DFT results

r2SCAN run on Cr3Te4 (#12), (2 0 -1) surface finished: workfunction = 4.75 eV; vs measured: Cr3Te4 (C2/m): work function 5.49 eV (film, 7 nm, synchrotron photoemission)